Simulation summary

At the HSE06@PBE level, alpha-lithium gallium oxide shows a calculated smallest direct gap of 6.373 eV. As measured, LiGaO2 (Pna21) has a band gap of 5.6 eV (powder, optical band gap).
According to HSE06@PBE, magnesium diphosphate (space group C2/m) (fixed Mg2As2O7 cell) has a calculated smallest direct gap of 6.933 eV.
According to HSE06@PBE, Sr2ZrSnO6 (space group Fm-3m) has a calculated smallest direct gap of 5.959 eV.
At the HSE06@PBE level, Sn2GeSi3N8 (space group Pm) shows a calculated smallest direct gap of 3.282 eV.
According to HSE06@PBE, Al3GaSb2As2 (space group Fmm2) ((001) biaxial strain, ε = +0.8%) has a calculated smallest direct gap of 1.063 eV.
According to HSE06@PBE, GaAlO3 (gallium aluminum oxide) (space group R32) ((0001) biaxial strain, ε = +0.5%) has a calculated smallest direct gap of 5.848 eV. As measured, GaAlO3 (alloy, R-3c) has a band gap of 6.45 eV (film, XPS energy-loss onset).
At the HSE06@PBE level, InGaAl2O6 (indium gallium aluminum oxide) (space group Cm) ((010) biaxial strain, ε = -1.5%) shows a calculated smallest direct gap of 4.730 eV.
At the PBE+D3(BJ) level, magnesium diiodide (space group R-3m) ((0001) biaxial strain, ε = +1.5%) shows a calculated smallest direct gap of 3.574 eV.
According to TASK, InGaPAs (space group Cm) has a calculated smallest direct gap of 1.193 eV.
At the PBE+rVV10L level, K2NaAsCl6 (space group Fm-3m) shows a calculated smallest direct gap of 3.272 eV.
According to PBE0@PBE, GaAl5P3As3 (space group P3m1) ((0001) biaxial strain, ε = -2%) has a calculated smallest direct gap of 3.281 eV.
At the GLLB-SC level, a sheet of Hf3TiSe8 (+1% uniaxial strain in its plane, at right angles to a shortest lattice vector) shows a calculated smallest direct gap of 0.834 eV.